Simulation summary

* In8GaSn6 (R-3), (10-11) surface, 13.6 Å film: DFT-LDA (remark: doubtful: it includes the strain energy of another functional's geometry) surface energy σ 0.5 J m⁻²
* TiNi$_{5}$As (#123), neutral antisite As on the Ni sublattice (10-fold site), 28-atom supercell: rev-vdW-DF2 N(E) within ~0.4 eV of E$_{F}$ 0.625 states/eV per atom
* ZrAgZnSn (#47), neutral missing Zr atom, 32-atom supercell: r2SCAN+rVV10 N(E) within ~0.4 eV of E$_{F}$ 0.404 states/eV per atom
* ordered Ga$_{0.25}$Al$_{0.75}$P$_{0.25}$As$_{0.75}$ (#156), neutral missing As atom (next to 3 Al and 1 Ga), 32-atom supercell, elemental reference states: PET-OMat-S+D3(BJ) (machine-learned potential) energy of formation 3.5 eV
* La$_{5}$Sn$_{3}$Cl (#193): DFT (PBEsol) N(E) within ~0.4 eV of E$_{F}$ 0.848 states/eV per atom
* Nb6VPd (I4/mmm), W substituting for V, 1 in 4: r2SCAN meta-GGA energy of substitution -0.1 eV
* CsGdTe$_{4}$ (#125), (100) slab, 13.5 Å thick layer: HSE06 hybrid DFT theoretical band gap 1.4 eV
* Y3Pd8Au (Cm), Cu substituting for Pd (site 4 of 4), 1 in 24: r2SCAN meta-GGA lattice constant c 9.349 Å, ⟨d$_{NN}$⟩ (dopant site, 12-fold coordination) 2.841 Å, relative change in volume per atom -0.618 %
* LiLa2SbO6 (P21/c), (010) surface, 8.6 Å film: HSEsol+SOC theoretical band gap 3.9 eV
* 6H-BaRuO3 (P63/mmc), H substituting for O (site 1 of 2), 1 in 18: OFR2 N(E) within ~0.4 eV of E$_{F}$ 0.642 states/eV per atom
* Y$_{8}$GeSe$_{3}$S$_{3}$ (#166), neutral missing Se atom, 30-atom supercell, elemental reference states: r2SCAN meta-GGA energy of formation 4.4 eV
* BaCoO$_{3}$ (#63), (100) slab, 5.7 Å thick layer: vdW-DF-C09 (remark: doubtful: it includes the strain energy of another functional's geometry) surface energy σ 0.8 J m⁻²
* Zr$_{3}$RhGa$_{5}$ (#157), neutral missing Ga atom (9-fold site), 27-atom supercell, elemental reference states: r2SCAN meta-GGA energy of formation 1.7 eV
* wurtzite BP, Cr dopant on a B site, on 1 of 36 sublattice sites: PBEsol+DMFT highest long-lived on-site d-electron moment in the paramagnetic (PM) phase 2.964 μB, maximum equal-time d-shell moment 3.264 μB
* Ti$_{2}$GaC MAX phase, vanadium dopant on a Ga site, on 1 of 8 sublattice sites: r2SCAN meta-GGA energy of substitution 2.0 eV
* Ta$_{3}$WS$_{7}$Se (#8): r2SCAN+rVV10 unit-cell parameter a 5.722 Å, unit-cell edge length b 3.304 Å, lattice constant c 24.77 Å
* Y$_{2}$GeCl$_{2}$ (#166): DFT-LDA (remark: doubtful: the gap is so narrow that the bands may be crossed or inverted) theoretical band gap 0.1 eV
* YbAuSb (#186): SevenNet-l3i5 (machine-learned potential) formation enthalpy -0.9 eV per atom
* Zr$_{5}$RuFe$_{4}$ (#123), (101) slab, 6.2 Å thick layer: DFT (PBEsol) net magnetization 0.5 Bohr magnetons per atom
* In3GaSe3S, sheet: r2SCAN meta-GGA theoretical largest energy gap near the Fermi level 1.990 eV, theoretical gap between the highest occupied and lowest unoccupied levels 1.990 eV
* Ag$_{2}$CrBr$_{6}$ (#148): HSEsol net magnetization 0.2 Bohr magnetons per atom
* BaZn$_{2}$AsSb (#129), (100) slab, 4.8 Å thick layer: mBEEF (remark: doubtful: it includes the strain energy of another functional's geometry) surface energy σ 0.4 J m⁻²
* TiRhSi (#62): DFT (PBEsol) N(E) within ~0.4 eV of E$_{F}$ 0.729 states/eV per atom, modulus of rigidity (Hill average) 98.16 GPa, VRH Young's modulus 253.7 GPa, ν (Hill average) 0.292, isotropic aggregate V$_{P}$ 6.908 km/s, isotropic aggregate V$_{S}$ 3.742 km/s
* Au$_{4}$Cu (#139), neutral antisite Au on the Cu sublattice, 25-atom supercell: r2SCAN+SOC (remark: doubtful) N(E) within ~0.4 eV of E$_{F}$ 0.259 states/eV per atom
* RbMnP (#129), (101) slab, 14.5 Å thick layer: DFT-LDA WF 2.6 eV
* MoSi$_{2}$O$_{6}$ (#15), (001) slab, 7.3 Å thick layer: HSE06 hybrid DFT mean nearest-neighbour distance 1.641 Å, distance between the top and bottom atomic planes of the slab 7.169 Å, shortest interatomic distance d$_{min}$ 1.522 Å
* InGaSe$_{3}$ (#11), Cd dopant on an In site, on 1 of 8 sublattice sites: rVV10 energy of substitution 0.6 eV
* Ge4Sb2Te7 (R-3m), neutral Ge vacancy (site 2 of 2), 52-atom cell, from the pure elements: rVV10 (remark: doubtful) energy of formation 0.5 eV
* CuAlSeTe (#9): MS2 theoretical band gap 1.4 eV
* WAlO$_{4}$ (#164): r2SCAN meta-GGA volume 15 A^3/atom; vs measured: WAlO4 (C2/m): volume = 9.78 Å³/atom (diffraction)
* ordered Hf$_{0.8}$Zr$_{0.2}$Co (#123): r2SCAN meta-GGA (remark: doubtful) K$_{0}$ 147 GPa
* ferrous pseudobrookite (FeTi$_{2}$O$_{5}$), (001) slab, 5.0 Å thick layer: HSE06 hybrid DFT ionization energy 5.1 eV